[r2SCAN] Zr₃Al₂O (P4/mbm): shear modulus = 52 GPa, E = 137 GPa
[r2SCAN] RaSc₂F₈ (C2/m), (021) slab (remark: perhaps lowered by a distortion): γ_surf = 0.31 J/m^2
[r²SCAN+rVV10, harmonic] chalcopyrite AgGaSe₂: lowest Γ-point optical phonon frequency (r2SCAN, negative if imaginary) = 19 cm-1, r2SCAN maximum zone-center phonon frequency without the nonanalytic correction = 246 cm-1, lowest phonon frequency at cell-doubling wave vectors from r2SCAN (negative values denote imaginary modes) = 22 cm-1, most negative vibrational frequency with the r2SCAN meta-GGA (0 if all frequencies are real) = 0 cm-1, maximum phonon frequency (r2SCAN) = 268 cm-1, mean phonon wavenumber at the r²SCAN level = 140 cm-1; vs experimental value: highest zone-centre phonon = 254.8 cm⁻¹ (Raman scattering)
[r2SCAN] V2Si2O7 (Fd-3m): TD-DFT reflectivity R at λ = 58.4 nm = 19.4 %, TD-DFT reflectivity R at λ = 30.4 nm = 1.34 %, inverse absorption coefficient α⁻¹ at 58.4 nm from time-dependent density functional theory = 5.3 nm, inverse absorption coefficient α⁻¹ at 30.4 nm from time-dependent density functional theory = 14.2 nm